Simulation summary

SevenNet-0 (machine-learned potential) gives the nickel boride Ni₅B₂ in Cmmm, #65 a min. optical phonon freq. at Γ (imag. as negative) of 121.4 cm-1. DFT (PBEsol) predicts that GaAl4N2As3 in I-4m2 has a volume of 16.8 Å³/atom. PBEsol+SOC predicts that rutile VO2 in P42/mnm (spins up-up-down-down) has a net spin moment of 0.00 μB per atom. LDA (VWN) predicts that the lithium cobalt nitride LiCoN in Pmn2₁, #31 (+4.5% biaxial strain in the (010) plane) has a density of states within about 0.2 eV of the Fermi energy of 0.598 states/eV per atom. r2SCAN meta-GGA gives O9 Si4 Sr1 in P-6c2, #188 a m_e* of 0.53 mₑ. HSE06 hybrid DFT gives La4As2SSe2 in C2/m a density of states within about 0.2 eV of the Fermi energy of 0.214 states/eV per atom. SevenNet-l3i5 (machine-learned potential) gives Fe3PtNi2 in P3m1 an E_form of 0.04 eV per atom. HSE06 hybrid DFT gives B20 CrGe in P213 (spins parallel) a net spin moment of 1.00 μB per atom. HSE06 hybrid DFT predicts that TaCoIrAl₅ intermetallic in P1, #1 has a calculated E_gap of 0.00 eV. DFT-LDA predicts that LiSeAsS in Cm has an orientationally averaged effective hole mass (harmonic average) of 0.194 mₑ and a median photon energy of the optical transitions of 1.017 eV. PET-OMat-S (machine-learned potential) gives the neptunium arsenide NpAs₂ in P4/nmm, #129 an E_form of -0.57 eV per atom. DFT-LDA gives the lanthanum iron rhodium boride La₂Fe₄RhB₄ in Fmmm, #69 (remark: doubtful: it includes the strain energy of another functional's geometry) an E_form of -0.47 eV per atom. PET-OMat-S (machine-learned potential) predicts that Cd3PbS3Se in P4/mmm has a min. optical phonon freq. at Γ (imag. as negative) of -33.35 cm-1. DFT (PBEsol) predicts that Au₂InPd₇Sn₂ intermetallic in Cm, #8 has a volume of 16.3 Å³/atom. PBE0 gives ordered Cd₀.₂₅Hg₀.₇₅S₀.₂₅Te₀.₇₅ in Amm2, #38 (+1% biaxial strain in the (001) plane) a calculated E_gap of 0.64 eV. HSE03 gives hexagonal CsMgCl₃ in P6₃/mmc, #194 a calculated E_gap of 6.43 eV. As measured, CsMgCl3 (P63/mmc) has a band gap of 8.5 eV. HSE06 hybrid DFT predicts that the lead cadmium tin sulfide Pb₂CdSn₂S₅ in R-3m, #166 has a volume of 24.4 Å³/atom. DFT (PBEsol) predicts that InGa2Al2P5 in I-4m2 (-4.5% biaxial strain in the (001) plane) has a static dielectric constant κ of 12.1. HSE06 hybrid DFT gives V₁₀Fe intermetallic in C2/m, #12 an E_form of 0.02 eV per atom. mTASK predicts that Mg2 Pb3 S3 Se2 in R-3m, #166 has a photon energy at which the absorption coefficient reaches 10 μm⁻¹ of 3.491 eV, an optical reflectivity at a wavelength of 589 nm of 24.09 %, a RI at 589 nm of 2.928, an optical extinction coefficient at a wavelength of 589 nm of 0.000, a RI at 193 nm of 1.545 and an optical extinction coefficient at a wavelength of 193 nm of 2.103. DFT (PBEsol) predicts that the lead aluminum niobium oxide Pb₂AlNbO₆ in Fm-3m, #225 has an orientationally averaged effective hole mass (harmonic average) of 0.421 mₑ, a modulus of rigidity (Hill average) of 95.70 GPa, a VRH Young's modulus of 245.0 GPa, a C11 of 292.0 GPa and a C12 of 132.4 GPa. MACE-MPA-0 (machine-learned potential) gives Zr2FeIn3 in P63/mmc (remark: not the ground state) a modulus of rigidity (Hill average) of 47.55 GPa, a VRH Young's modulus of 120.7 GPa, a C11 of 137.1 GPa, a C12 of 55.68 GPa, a C13 of 59.95 GPa and a C33 of 164.2 GPa. HSE06 hybrid DFT gives HfRh4In2Si in P4/mmm (-2% biaxial strain in the (001) plane) a volume of 15.2 Å³/atom. r2SCAN meta-GGA predicts that Fe₃Pt intermetallic in P4/mmm, #123 (remark: doubtful: it includes the strain energy of another functional's geometry) has an E − E(P2/m) of -20.48 meV/atom. mBEEF predicts that C1 N2 Pb1 in P6₃/mmc, #194 has a volume of 17.7 Å³/atom. In the lab, C1 N2 Pb1 (Pna21) shows a volume of 15.75 Å³/atom (diffraction). r2SCAN meta-GGA predicts that the zirconium tungsten nitride ZrWN₂ in P-6, #174 (-3% biaxial strain in the (0001) plane) has an a-axis length of 5.115 Å, a cell length c of 5.968 Å, a crystallographic density D_x of 11.16 g/cm3, a mean NN distance of 2.072 Å, a minimum first-shell coordination distance d_min of W of 1.972 Å and a distance from W to its farthest first-shell neighbor of 2.136 Å. PET-OMat-S (machine-learned potential) predicts that VCo2Pb in Fm-3m has a min. optical phonon freq. at Γ (imag. as negative) of 153.8 cm-1. r2SCAN meta-GGA predicts that V6PdPt in Pm-3 has an E_form of -0.32 eV per atom. PET-OMAD-S (machine-learned potential) predicts that C3 Hf1 Si1 Ti3 in R3m, #160 (+0.5% uniaxial strain along [0001]) has an elastic strain energy of 0.285 meV/atom and an axial stress under uniaxial loading (tensile positive) of 1.469 GPa. optB88-vdW predicts that 4H-Ge (+4.5% shear strain between [0001] and [11-20]) (remark: doubtful: differences from other cells or methods may come from unequal k-meshes, smearings or other settings; without LO-TO splitting) has an ω_max(Γ) of 274 cm-1. In the lab, unstrained Ge (Fd-3m) shows a highest zone-centre phonon of 301 cm⁻¹ (Raman spectroscopy). DFT (PBEsol) predicts that Mg₂Y₃Sn intermetallic in P-3m1, #164 has a compression modulus of 54 GPa. DFT (PBEsol) predicts that BaCaBiBr in R-3m (-3% uniaxial strain along [1-100]) (remark: doubtful) has a m_e* of 0.65 mₑ.